DFT results

| formula | symmetry | observed | functional | result |
|---|---|---|---|---|
| Sr3Au9Ga2 | Immm | - | r2SCAN meta-GGA | volume 22.0 Å³/atom |
| Li2GeAt4 | C2/m | - | r²SCAN+rVV10 | nearest neighbours (Li–At) 2.90 Å; nearest neighbours (Ge–At) 3.07 Å |
| NaTl3In2Br6 | C2/m | - | r²SCAN+rVV10 | hole mass (at 5° from [10−1]) 0.48 m_e; hole mass (at 4° from [101]) 1.2 m_e; hole mass (along b) 2.1 m_e |
| Fe3Co4Ir | P4/mmm | - | r2SCAN meta-GGA | unscreened plasma energy of free electrons 5.93 eV; lowest plasmon 15.63 eV; plasmonic quality −ε1/ε2 at 633 nm 0.14; sunlight absorbed by an opaque piece 36 %; daylight through a 10 nm film 22 %; width of hyperbolic range 0.00 eV |
| LiZnP | F-43m | - | r2SCAN meta-GGA | bulk modulus 70 GPa |
| Hf2Co2In | Immm | - | r2SCAN meta-GGA | interband ε2 (3 eV) 16; interband ε2 (5 eV) 8.4 |
| Sr2Ni2Cu | R-3m | - | r²SCAN+rVV10 | permittivity at 633 nm (ε1) -3.8; permittivity at 633 nm (ε2) 8.9 |
| Y2AgSi3 | Imm2 | - | r2SCAN meta-GGA | elastic constant (C11) 126 GPa; elastic constant (C12) 71.4 GPa; elastic constant (C13) 70.3 GPa; elastic constant (C22) 168 GPa; elastic constant (C23) 63.5 GPa; elastic constant (C33) 212 GPa |
| La3PtBi | Cmcm | - | r²SCAN+rVV10 | net spin moment (with spin-orbit coupling) 0.56 μB per formula unit |
| Ta2Nb3W2 | C2/m | - | r2SCAN meta-GGA | width of hyperbolic range 0.00 eV; mean interband ε2 from 800 to 2500 nm 36 |
| CdGaAlTeS3 | P1 | - | r²SCAN+rVV10 | distance to the next valence band 0.21 eV |
| CsRbNaBi | P6_3mc | - | r²SCAN+rVV10 | hole mass (in the ab plane) 2.4 m_e; hole mass (along c) 2.2 m_e |
| Mn3SeI7 | P3m1 | - | r²SCAN+U+rVV10 | magnetic moment 1.09 μB/atom |
| PtP2 | Pnnm | - | r2SCAN meta-GGA | cohesive energy with spin-orbit coupling 4.73 eV/atom |
| Hf4AlSi | I422 | - | r2SCAN meta-GGA | field gradient Vzz (Hf) -11.4 ×10²¹ V/m²; field gradient's asymmetry (Hf) 0.54; quadrupole coupling size (Hf) 930 MHz; highest NQR line (Hf) 193 MHz; field gradient Vzz (Al) 2.82 ×10²¹ V/m²; field gradient's asymmetry (Al) 0.00 |
| Rb2MnTeO6 | P-31c | - | r²SCAN+U shifted to the HSE06 gap | refractive index at 589 nm (across c) 2.03; refractive index at 589 nm (along c) 1.89 |
| Cs3InCl4 | Cmcm | - | r²SCAN+rVV10 | mean Bader charge (Cs) 0.85 e; mean Bader charge (In) 0.71 e; mean Bader charge (Cl) -0.81 e |
| NbBr2F2 | Immm | - | r²SCAN+rVV10 | electron mass (along c) 3.2 m_e; electron mass (along b) 5.2 m_e; electron mass (along a) 6.1 m_e |
| orthorhombic GdMnO3 | - | volume 11.59 Å³/atom (diffraction) | r²SCAN+U | volume 11.7 Å³/atom |
| TlGaSiO4 | P31c | - | r2SCAN meta-GGA | energy above hull 0.0 meV/atom; cohesive energy 5.23 eV/atom; density 5.64 g/cm³; formation energy with spin-orbit coupling -2.210 eV/atom |
| Ta4Ni4Ir5 | I4/m | - | r2SCAN meta-GGA | site moments (Ni) 0.31 μB |
| Gd2Co2Al | Immm | - | r2SCAN meta-GGA | elastic constant (C11) 131 GPa; elastic constant (C12) 70.6 GPa; elastic constant (C13) 55.8 GPa; elastic constant (C22) 125 GPa; elastic constant (C23) 58.9 GPa; elastic constant (C33) 98.0 GPa |
| MnRh3H4 | Pm-3m | - | r2SCAN meta-GGA | nearest neighbours (Mn–H) 2.01 Å; nearest neighbours (Rh–H) 2.01 Å |
| Y2RuPd3Si4 | P-4m2 | - | r2SCAN meta-GGA | electrons per atom (filled shells, Y 4d) 2.1; band centre from the Fermi level (filled shells, Y 4d) -2.77 eV; electrons per atom (filled shells, Ru 4d) 7.5; band centre from the Fermi level (filled shells, Ru 4d) -2.70 eV; electrons per atom (filled shells, Pd 4d) 9.2; band centre from the Fermi level (filled shells, Pd 4d) -4.19 eV |
| CeSeSI2 | C2/m | - | r²SCAN+rVV10 | band centre from the valence band top (filled shells, S 3p) -2.73 eV; electrons per atom (filled shells, I 5p) 5.2; band centre from the valence band top (filled shells, I 5p) -1.69 eV |
| Ca4ReN5 | I4 | - | r2SCAN meta-GGA | electron mass (in the ab plane) 2.4 m_e; electron mass (along c) 7.0 m_e |
| Ba2AgGa4Sn3 | P-4m2 | - | r2SCAN meta-GGA | permittivity at 633 nm (ε1) -0.38; permittivity at 633 nm (ε2) 20 |
| Ni8N | Fm-3m | - | r2SCAN meta-GGA | volume 10.1 Å³/atom |
| TbRu2Ge2 | I4/mmm | volume 17.55 Å³/atom (diffraction) | r2SCAN meta-GGA | volume 17.6 Å³/atom |
| Cs4Hg2PbSn | Amm2 | - | r²SCAN shifted to the HSE06 gap | refractive index at long wavelengths 3.38; electronic permittivity 11.4; refractive index at 589 nm 3.45; birefringence at long wavelengths 0.853; birefringence at 589 nm 1.814; onset of direct absorption at 1 per μm 0.79 eV |
| Y2Pt3Al5 | Cmc2_1 | - | r2SCAN meta-GGA | volume 18.0 Å³/atom |
| CaLa2MgFe | P4/mmm | - | r2SCAN meta-GGA | largest spin moment within a sphere 1.68 μB |